Calculated properties

We ran DFT (LDA) on NbMo (space group Pm-3m) and found that its shear sound speed (polycrystalline) is 3.062 km/s and its Debye temperature derived from elastic moduli is 406.1 K. Measurements on Nb0.5Mo0.5 (alloy, bcc, Im-3m) find a Debye temperature of 380 K (calorimetric).

We ran MACE-MPA-0 (machine-learned potential) on MoGe (space group P-6m2) and found that its average volume per atom is 15.5 A^3/atom.

We ran DFT-PBEsol on rhombohedral aluminum carbide (+1% (0001) biaxial strain) and found that its shear sound speed (polycrystalline) is 6.161 km/s and its Debye temperature derived from elastic moduli is 893.6 K.

When ordered Na0.75Li0.25Cl (space group Pm-3m) is calculated with DFT-PBEsol, the volumetric mass density is 2.177 g/cm3, the mean nearest-neighbour (NN) spacing is 2.748 Å, the a is 5.496 Å, the mean bond length at the Li site for 6-fold coordination is 2.748 Å and the mean bond length at the Na site for 6-fold coordination is 2.748 Å.

When rutile GeO2 (space group P42/mnm) (+3% biaxial strain in the (001) plane, other dimensions held) is calculated with HSE03, the calculated bandgap is 2.71 eV. Measurements on unstrained GeO2 (rutile, P42/mnm) find a band gap of 4.68 eV (10 K, optical absorption).

We ran DFT-r2SCAN on PtCu3 (space group Pm-3m) (+1.5% biaxial strain in the (111) plane) and found that its lowest optical phonon frequency at Γ (imaginary shown as negative) is 128.8 cm^-1.

We ran PET-OMAD-S (machine-learned potential) on NbMo3 (space group Fm-3m) and found that its bulk modulus B_0 is 234 GPa.

When WMoB (space group P3m1) is calculated with DFT-PBEsol, the Debye temperature derived from elastic moduli is 512.7 K.

We ran HSE03 on zincblende aluminum arsenide (+1.6% (111) biaxial strain) and found that its calculated lowest direct bandgap is 2.308 eV. In the lab, unstrained AlAs (zincblende, F-43m) shows a smallest direct gap of 3.02 eV (300 K, earlier measurement quoted from literature).

We ran r²SCAN+rVV10 on ordered ZnSe0.5Te0.5 (space group P-4m2) (+1% [001] uniaxial strain) and found that its harmonic average of the effective mass of holes over crystal directions is 0.245 m_0.

When ScAgSe2 (space group P-3m1) (-0.75% (0001) biaxial strain) is calculated with DFT (LDA) (remark: doubtful: the gap is so narrow that the bands may be inverted), the harmonic average of the effective mass of holes over crystal directions is 0.229 m_0.

We ran DFT-PBE on B1 cesium chloride (remark: without LO-TO splitting) and found that its highest-frequency Γ mode without LO–TO splitting is 87 cm^-1. In experiments on CsCl (Pm-3m), the highest zone-centre phonon is 101 cm⁻¹ (film, far-infrared transmission).

We ran SevenNet-l3i5 (machine-learned potential) on c-boron nitride (-2% (001) biaxial strain) and found that its average volume per atom is 5.8 A^3/atom. Experimentally, unstrained BN (F-43m) has a volume of 5.91 Å³/atom (diffraction).

When ordered GeS0.5Te0.5 (space group R3m) ((0001)-plane biaxial strain: +1%, cell clamped out of plane) is calculated with GLLB-SC, the m_e* is 0.32 m_0.

We ran DFT-PBEsol on TiAl2 (space group P-3m1) and found that its average volume per atom is 16.3 A^3/atom. When TiAl2 (Cmmm) is measured, the volume is 16.09 Å³/atom (diffraction).

We ran DFT-r2SCAN on rocksalt titanium carbide and found that its intrinsic resistivity at 300 K is 11.8 micro-ohm cm. In the lab, it shows a resistivity of 52 μΩ cm.